HSE06@PBE run on willemite-II Si₃N₄, carbon dopant on a nitrogen site, substitution level 1/16 finished: theoretical widest gap near the Fermi level = 2.400 eV, theoretical gap between filled and empty levels = 2.255 eV, net spin moment of the cell = 1 μB, largest spin moment on one atom = 0.221 μB [measured: undoped Si3N4 (amorphous): band gap 5.0 eV (298 K)]
GGA-PBE run on Ti₅SnN₆ (space group C2/m) finished: density of states within about 0.4 eV of the Fermi level = 0.466 states/eV per atom
GGA-PBEsol run on Cd₂MgZnS₂Se₂ (space group Fmm2) finished: mean electron effective mass = 0.12 electron masses
WC run on L10 NiZn (space group P4/mmm), (110) surface, 11.5 Å film (remark: doubtful) finished: density of states within about 0.2 eV of the Fermi level = 0.411 states/eV per atom
GGA-PBE run on CdSnF₆ (space group R3̄), neutral missing cadmium atom, 32-site supercell, all Δμ = 0 relative to the elemental phases finished: formation energy = 9.25 eV
PET-MAD-S 1.6 (machine-learned potential) run on TiWCN (112̄0) surface (space group P3m1), film thickness 7.2 Å finished: surface energy = 3.41 J/m²
GGA-PBE run on body-centered tetragonal In, neutral monovacancy, supercell of 27 atoms finished: density of states within about 0.4 eV of the Fermi level = 0.488 states/eV per atom
GGA-PBEsol run on Zn6TeS2Se3 (space group C2) finished: lattice constant a = 12.55 Å, lattice constant b = 5.609 Å, lattice constant c = 7.947 Å, density = 5.135 g/cm³, mean distance to the nearest neighbour = 2.380 Å, β of the conventional cell = 108.4 °
GGA-PBE run on half-Heusler LiCdP (space group F-43m) finished: lattice constant a = 6.132 Å, density = 4.330 g/cm³, mean distance to the nearest neighbour = 2.655 Å, mean distance from Cd to its 4 nearest neighbours = 2.655 Å [measured: a = 6.087 Å (experimental value quoted from Pearson's Handbook)]
PW91 run on Mg3Cd (space group P63/mmc), (0001) surface, 10.2 Å film finished: theoretical band gap = 0.00 eV
GGA-PBEsol run on HfTa₄C₅ (space group C2/m), neutral hydrogen in an interstitial position, supercell of 30 atoms finished: largest shift of a host atom = 0.120 Å
PET-OMat-S (machine-learned potential) run on GaAlAsSb (010) surface (space group Cm), film thickness 8.4 Å finished: surface energy = 0.47 J/m²